Within optB86b-vdW, lithium nickel phosphate (#62) (remark: without LO-TO splitting) is found to have a highest-frequency Γ mode without LO–TO splitting of 1076 cm^-1.

Within revPBE+D3, FePS3 (C2/m) (remark: D3 may have made this false; without LO-TO splitting) is found to have a highest-frequency Γ mode without LO–TO splitting of 566 cm^-1. Measurements on it find a highest zone-centre phonon of 579 cm⁻¹ (single crystal, 295 K, Raman).

bismuthinite (Bi2S3) (Pnma) was studied in revPBE (remark: it relaxed far from the starting structure; without LO-TO splitting), where its highest-frequency Γ mode without LO–TO splitting equals 295 cm^-1.

Within PBE0, spinel zinc gallate (#227) (remark: without LO-TO splitting) is found to have a highest-frequency Γ mode without LO–TO splitting of 718 cm^-1. Experimentally, it has a highest zone-centre phonon of 714 cm⁻¹ (Raman).